First-principles data

Calculations on a Bi atom occupying a Te lattice site in rhombohedral HgZnSeTe (R3m, #160) (1 in every 7 substituted) with DFT (PBEsol) (remark: doubtful) yield a total spin magnetic moment of the cell of 0.203 μB and a max. atomic spin moment m<sub>s</sub> of 0.036 μB. With DFT (PBE), we obtain for a neutral S vacancy (3-fold site) in a sheet of Sc4S3Se3 (20-atom cell) a height difference Δz between the highest and lowest atoms of 6.317 Å, an average outward breathing displacement of the defect's nearest neighbours of 0.192 Å and a maximum host-atom displacement Δr<sub>max</sub> of 0.218 Å. Calculations on a neutral Cd vacancy in Cd2ZnS3 (Imm2) (30-atom cell, from the pure elements) with PET-OMat-S (machine-learned potential) yield a formation energy of 3.92 eV. With DFT (LDA), we obtain for a Se atom occupying a S lattice site in tetragonal CeAsS (P4/nmm, #129) (25% Se doping) a max. atomic spin moment m<sub>s</sub> of 0.583 μB. In experiments on WSi2 (hexagonal, P6222), the band gap is 0.4 eV (film, thermal gap from intrinsic region above 800 K, metastable phase, sheet resistivity vs temperature). With rev-vdW-DF2, we obtain for the (0001) surface of hexagonal WSi2 (P6422) (11.1 Å film) a calculated E<sub>g</sub> of 0.00 eV. Experiment gives bulk BP (F-43m) a band gap of 2.0 eV (300 K). Calculations on the (110) surface of zinc-blende BP (F-43m) (9.6 Å film) with hybrid DFT (HSE06) yield a calculated E<sub>g</sub> of 1.29 eV. Calculations on a tetragonal Ba<sub>2</sub>IrO<sub>4</sub>(001) slab (I4/mmm, #139) (6.5 Å thick layer) with DFT (r2SCAN) yield a density of states N(E) averaged over approximately E<sub>F</sub> ± 0.2 eV of 0.500 states/eV per atom. In experiments on ZnS (P63mc), the volume is 19.81 Å³/atom (diffraction). With DFT (PBE), we obtain for wurtzite ZnS an atomic volume of 20.2 Å³ per atom. Calculations on a rhombohedral CdZn<sub>4</sub>S<sub>3</sub>Te<sub>2</sub>(11-20) slab (R3m, #160) (8.3 Å thick layer) with hybrid DFT (HSE06) yield an electron affinity χ of 3.50 eV. Calculations on hexagonal La<sub>2</sub>CoNi<sub>7</sub>Zn<sub>2</sub> (P-6m2, #187) with PET-OMat-S (machine-learned potential) yield a ΔE<sub>f</sub> of -0.29 eV/atom. Calculations on an orthorhombic GeSi<sub>5</sub>(100) slab (Imm2, #44) (H-terminated 3.9 Å slab) with PET-MAD-S 1.6 (machine-learned potential) yield an E<sub>surf</sub> with the bulk solid and H<sub>2</sub> molecules as reference states of 0.261 J m-2. Calculations on the (100) surface of TaGa3 (I4/mmm) (9.5 Å film) with DFT (r2SCAN) yield a work function φ of 4.53 eV. Experiment gives LiBr (Fm-3m) a volume of 20.81 Å³/atom (diffraction). Calculations on rock-salt LiBr (Fm-3m) with PET-MAD-S 1.6 (machine-learned potential) yield an atomic volume of 20.5 Å³ per atom. Calculations on monoclinic InGaSeTe (Cm, #8) with PBE+D3(BJ) yield an effective mass of electrons of 0.10 m_e. With rSCAN, we obtain for hexagonal LiZn<sub>3</sub> (P6<sub>3</sub>/mmc, #194) (remark: doubtful) a density of states N(E) averaged over approximately E<sub>F</sub> ± 0.4 eV of 0.207 states/eV per atom. With DFT (PBE), we obtain for tetragonal Ta<sub>2</sub>Si (I4/mcm, #140) a density of states N(E) averaged over approximately E<sub>F</sub> ± 0.4 eV of 0.580 states/eV per atom.